DFT results

HfNb2CN2 in P3m1, #156
functional: DFT-r2SCAN
energy of formation: -1.20 eV per atom

Sc7YN8 in C2/m, #12
functional: DFT-PBE
energy of formation: -1.85 eV per atom

Sc3InGa2N6 in C2/c
functional: LAK
remark: doubtful: it includes the strain energy of another functional's geometry
energy of formation: -1.04 eV per atom

RbNiSn3O8 in Cm, #8
functional: PBE+U
energy of formation: -1.85 eV per atom

LuCo4B in P6/mmm, #191, in the ferromagnetic phase
functional: DFT-PBE
remark: doubtful: it includes the strain energy of another functional's geometry
energy of formation: -0.29 eV per atom

FePt2Ni in P3m1, #156
functional: DFT-r2SCAN
energy of formation: -0.09 eV per atom

CuSbSe2 (copper antimony diselenide) in R-3m, #166
functional: PBEsol+SOC
energy of formation: -0.12 eV per atom
experimental value: CuSbSe2 (Pnma): formation enthalpy -98.49 kJ/mol (powder, 298 K, EMF)

TaW in Amm2
functional: DFT-PBE
energy of formation: -0.06 eV per atom

PbZnTe2 in R-3m
functional: DFT (LDA)
energy of formation: -0.23 eV per atom

TaNb2Ni3 in Pmma, #51
functional: DFT-PBE
energy of formation: -0.16 eV per atom

In4PAsSb2 in R3m, #160
functional: r2SCAN+rVV10
remark: doubtful: it includes the strain energy of another functional's geometry
energy of formation: -0.23 eV per atom

Al2PAs in Pmn21
functional: DFT (LDA)
energy of formation: -0.54 eV per atom

Ba2ZrTiO6 in Pmm2, #25
functional: DFT-PBEsol
energy of formation: -3.33 eV per atom

In2ScAlO6 in P-6m2, #187
functional: DFT-r2SCAN
energy of formation: -2.64 eV per atom

Sr2ScTaO6 in P4/mmm, #123
functional: SevenNet-l3i5+D3(BJ) (machine-learned potential)
energy of formation: -3.23 eV per atom

SnS in F-43m
functional: DFT-r2SCAN
remark: doubtful: it includes the strain energy of another functional's geometry
energy of formation: -0.09 eV per atom
experimental value: SnS (Pnma): formation enthalpy -100 kJ/mol

Hf2VC3 in P2/m, #10
functional: DFT-PBEsol
energy of formation: -0.70 eV per atom

GeBiSb3Se7 in P3m1
functional: DFT-r2SCAN
remark: doubtful: it includes the strain energy of another functional's geometry
energy of formation: -0.26 eV per atom

monoclinic barium bismuthate in C2/m, #12
functional: vdW-DF2
energy of formation: -2.16 eV per atom

cubic strontium zirconate in Pm-3m, #221
functional: vdW-DF-C09
energy of formation: -3.60 eV per atom
experimental value: SrZrO3 (Pnma): formation enthalpy -422.6 kcal/mol, or -3.665 eV/atom (298 K)

NbW2GeSi5 in Cm
functional: DFT-PBE
remark: doubtful: it includes the strain energy of another functional's geometry
energy of formation: -0.32 eV per atom

TaSiC2 in P3m1, #156
functional: DFT-PBEsol
energy of formation: 0.03 eV per atom

YInO3 (yttrium indium oxide) in R32, #155
functional: r2SCAN+D3(BJ)
energy of formation: -2.85 eV per atom

Cd3Zn2S3Se2 in Cm, #8
functional: PET-MAD-S 1.6 (machine-learned potential)
energy of formation: -0.85 eV per atom